First-principles data

crystal  space group  case  functional  remark  result  experiment
trigonal GeTi₃O₈  No. 143  -  RPBE  -  volume 22.5 Å³/atom  -
cubic Al₃InP₄  No. 215  (001) in-plane biaxial strain of +0.5%  GGA-PBEsol  -  lowest optical phonon at the zone centre (negative if imaginary) 91.52 cm⁻¹  -
Co2IrNiAs2  P-62m  +2% biaxial strain in the (0001) plane  MACE-MPA-0 (machine-learned potential)  doubtful: it relaxed to a cell whose proportions differ from the given one's by over 8%  volume 13.4 Å³/atom  -
Cu2FeSnSe4  I-42m  -  r2SCAN meta-GGA  -  formation energy -0.36 eV/atom  formation enthalpy -254 kJ/mol, or -0.329 eV/atom (298.15 K, calorimetry of direct synthesis from the elements)
Ti5Al2C3  R-3m  -  GGA-PBEsol  -  density of states within about 0.2 eV of the Fermi level 0.333 states/eV per atom  -
orthorhombic BaSrZr₂O₆  No. 25  (001) biaxial strain, ε_∥ = +1.5%, ε_⊥ = 0  HSEsol  -  calculated smallest direct gap 4.931 eV  -
orthorhombic FeNiCdZn  No. 25  (001) in-plane biaxial strain of -2.4%  GGA-PBE  -  magnetic moment 0.72 μB/atom  -
hexagonal AgYO₂  No. 194  (11-20) in-plane biaxial strain of -1%  GGA-PBEsol  -  lowest optical phonon at the zone centre (negative if imaginary) 23.14 cm⁻¹; mean electronic relative permittivity 5.148; long-wavelength refractive index (mean over directions) 2.269  -